Calculated properties

- NiFe in C2/m, (100)-plane biaxial strain: +0.75%: DFT (PBE) net magnetic moment μ 1.64 μ_B/atom; vs measured: unstrained Fe0.5Ni0.5 (alloy, Fm-3m): saturation moment per atom 1.65 μB (magnetisation)
- WCrCN in I-4m2, at 2 GPa: DFT (PBEsol) net magnetic moment μ 0.46 μ_B/atom
- RbCdCoF$_{6}$ in Imma: DFT (r2SCAN) net magnetic moment μ 0.00 μ_B/atom
- BiCoO$_{2}$S in Pmm2: optB88-vdW net magnetic moment μ 0.00 μ_B/atom
- MgCoO$_{2}$ in Cm, (100)-plane biaxial strain: +1%: DFT (PBE) net magnetic moment μ 0.00 μ_B/atom
- CoB$_{2}$SnO$_{6}$ in R-3: PBE+U net magnetic moment μ 0.30 μ_B/atom; vs measured: saturation moment per atom 0.213 μB (powder, in a saturating field, 1.8 K, saturation magnetization in fields up to 14 T)
- AgCrS2 in R3m, +1.5% uniaxial strain along [1-100], other dimensions held: DFT (PBEsol) net magnetic moment μ 0.75 μ_B/atom
- FeCo$_{2}$NiB$_{4}$ in Pm, external pressure of 8 GPa: DFT (LDA) net magnetic moment μ 0.00 μ_B/atom
- Co2MnGe in Fm-3m: DFT (PBE) net magnetic moment μ 1.25 μ_B/atom; vs measured: saturation moment per atom 1.232 μB
- CsTiBr3 in P63/mmc, +3% biaxial strain in the (0001) plane, other dimensions held: DFT (PBEsol) (remark: doubtful: the k-mesh, or the interpolation on it, may be too coarse) net magnetic moment μ 0.28 μ_B/atom
- FeCoB in Pbcm, +0.75% [001] uniaxial strain: DFT (PBE) net magnetic moment μ 1.01 μ_B/atom
- MnFe$_{2}$CoNi$_{8}$ in Pmm2: RPBE net magnetic moment μ 1.32 μ_B/atom
- BaMnSb$_{2}$ in I4/mmm, (100)-plane biaxial strain: +2.4%: DFT (r2SCAN) net magnetic moment μ 0.00 μ_B/atom
- gadolinium(III) oxide (Gd$_{2}$O$_{3}$) in P-3m1, using the La$_{2}$O$_{3}$ cell parameters: PBE0 net magnetic moment μ 2.80 μ_B/atom
- colquiriite-type LiCaVF$_{6}$ in P-31c: LDA (VWN) net magnetic moment μ 0.22 μ_B/atom
- strontium manganese trioxide (SrMnO$_{3}$) in I4/mcm, using the CaMnO$_{3}$ cell parameters: DFT (PBE) net magnetic moment μ 0.00 μ_B/atom